Calculated properties

TiO2-II [Pbcn], -0.8% strain applied along the [001] axis
functional: MACE-MPA-0 (machine-learned potential)
volume per atom: 10.5 Å3/atom
lab value: unstrained TiO2 (P42/mnm): volume 10.41 Å³/atom (diffraction)